First-principles data

We ran GGA-PBE on Ca2F3Cl (R3m) and found that its formation energy is -3.56 eV per atom.

When a 2D form of LuLaTe6 (Amm2) (1-layer) is calculated with PBE+D3(BJ), the mean distance to the nearest neighbour is 3.108 Å, the height between the outermost atoms is 9.197 Å and the lattice constant a is 4.319 Å.

We ran PET-OMAD-S (machine-learned potential) on fcc calcium metal and found that its volume is 40.5 Å³ per atom. As measured, it has a volume of 43.93 Å³/atom (298 K, diffraction).

We ran r²SCAN on CuGaW2O8 (C2/c) and found that its formation energy is -2.04 eV per atom.